Calculated properties

| Compound | Symmetry | System | experiment | Functional | Result |
|---|---|---|---|---|---|
| WMo2C3 | P-6m2 | - | - | DFT (LDA) | a 2.879 Å; c-axis lattice parameter 8.394 Å |
| InGaAsSb | R3m | - | - | DFT (LDA) | a 4.262 Å; c-axis lattice parameter 21.13 Å |
| 3R-MoSSe | - | Cl substitutional on Se, 25% Cl | - | PBE+D3(BJ) | a 3.187 Å; c-axis lattice parameter 18.46 Å; average distance from the dopant site to its 3 nearest neighbors 2.495 Å; relative change in volume per atom -1.426 % |
| LuAu2In | Fm-3m | - | a = 6.822 Å (diffraction) | DFT-PBE | a 6.931 Å |
| C15 ZrZn2 | - | - | a = 7.381 Å (MgCu2 type) | DFT-r2SCAN | a 7.346 Å |
| Pt3SSe5 | P3m1 | Sb substitutional on Se (site 3 of 5), 20% Sb | - | rev-vdW-DF2 | a 3.797 Å; average distance from the dopant site to its 3 nearest neighbors 2.629 Å; relative change in volume per atom 1.540 % |
| Cu4TiP2As2 | P4/mmm | - | - | DFT-PBEsol | a 3.510 Å; c-axis lattice parameter 11.60 Å |
| C15 NaPt2 | Fd-3m | Ti substituting for Na, 1 in 8 | - | DFT-PBE | a 7.554 Å; average distance from the dopant site to its 16 nearest neighbors 3.136 Å; relative change in volume per atom -0.846 % |
| M-type lutetium tantalate | - | W substitutional on Ta, 1 in 4 | - | DFT-PBEsol | a 6.856 Å; b-axis lattice constant 10.80 Å; c-axis lattice parameter 5.015 Å; average distance from the dopant site to its 4 nearest neighbors 1.900 Å; relative change in volume per atom -0.048 % |
| Bi2InSbTe6 | - | S substitutional on Te (site 2 of 6) in a sheet, 1 in 12 | - | DFT-PBEsol | a 4.240 Å; b-axis lattice constant 7.338 Å; z_max − z_min of the atomic positions 7.445 Å; average distance from the dopant site to its 3 nearest neighbors 2.657 Å; relative change in area per atom -1.403 % |
| IrCuAl2 | Cmme | - | a = 5.065 Å (X-ray powder diffraction, on the paper's own axes) | DFT-PBE | a 5.111 Å; b-axis lattice constant 8.124 Å; c-axis lattice parameter 5.251 Å; mass per unit volume 9.435 g/cc; ⟨dNN⟩ 2.563 Å; minimum atomic pair distance r_min 2.556 Å |
| ordered Al0.75In0.25P0.5Sb0.5 | P1 | - | - | DFT-PBE | a 4.224 Å; b-axis lattice constant 7.296 Å; c-axis lattice parameter 7.302 Å |
| diplatinum silicide | P31m | Ag substitutional on Pt (11-fold site), 1 in 18 | - | DFT-PBEsol | a 6.453 Å; c-axis lattice parameter 3.589 Å; average distance from the dopant site to its 11 nearest neighbors 2.825 Å; relative change in volume per atom 0.401 % |
| TaSiC2 | P3m1 | under +1.5% of biaxial strain in the (0001) plane (on the ordered crystal's own axes) | - | DFT-PBE | a 3.270 Å; c-axis lattice parameter 10.91 Å |
| aluminum arsenide | - | (110)-oriented slab, about 10 Å thick | - | DFT-PBE | a 4.056 Å; b-axis lattice constant 5.736 Å; ⟨dNN⟩ 2.463 Å; z_max − z_min of the atomic positions 8.544 Å |
| ordered Sc0.25In0.25Ga0.25Al0.25N | P2/m | - | - | DFT-PBEsol | a 5.290 Å; b-axis lattice constant 3.099 Å; c-axis lattice parameter 5.349 Å |
| Zr3CN2 | P-3m1 | Sn substitutional on Zr (next to 3 C and 3 N), 1 in 12 | - | DFT-PBEsol | a 3.254 Å; c-axis lattice parameter 8.004 Å; average distance from the dopant site to its 6 nearest neighbors 2.344 Å; relative change in volume per atom 0.732 % |
| CaCr2O4 | I41/amd | Cd substituting for Cr, 1 in 8 | - | DFT-PBEsol | a 6.169 Å; c-axis lattice parameter 8.720 Å; average distance from the dopant site to its 6 nearest neighbors 2.300 Å; relative change in volume per atom 2.601 % |
| cubic perovskite potassium cadmium fluoride | - | - | - | DFT-r2SCAN | a 4.399 Å; mass per unit volume 4.068 g/cc; ⟨dNN⟩ 2.382 Å; mean bond length at the Cd site for 6-fold coordination 2.199 Å |
| ordered K0.5Na0.5I | R-3m | Te substitutional on I, 1 in 14 | - | DFT-PBEsol | a 4.767 Å; c-axis lattice parameter 22.99 Å; average distance from the dopant site to its 6 nearest neighbors 3.384 Å; relative change in volume per atom 0.128 % |
| ordered Ga0.2Al0.8As | Imm2 | Ge substitutional on As (next to 3 Al and 1 Ga), 20% Ge | - | DFT (LDA) | a 3.951 Å; b-axis lattice constant 20.05 Å; c-axis lattice parameter 5.700 Å; average distance from the dopant site to its 4 nearest neighbors 2.464 Å; relative change in volume per atom 0.723 % |
| ordered Ge0.0625Si0.9375 | Amm2 | - | - | DFT-r2SCAN | a 7.717 Å; b-axis lattice constant 7.711 Å; c-axis lattice parameter 10.89 Å |
| ordered Ga0.75Al0.25As0.5P0.5 | P1 | Cd substitutional on Ga (site 3 of 3), 1 in 12 | - | DFT-r2SCAN | a 3.933 Å; b-axis lattice constant 6.858 Å; c-axis lattice parameter 6.852 Å; average distance from the dopant site to its 4 nearest neighbors 2.563 Å; relative change in volume per atom 1.252 % |
| A15 V3Si | Pm-3n | - | a = 4.722 Å (A15) | DFT-PBE | a 4.702 Å |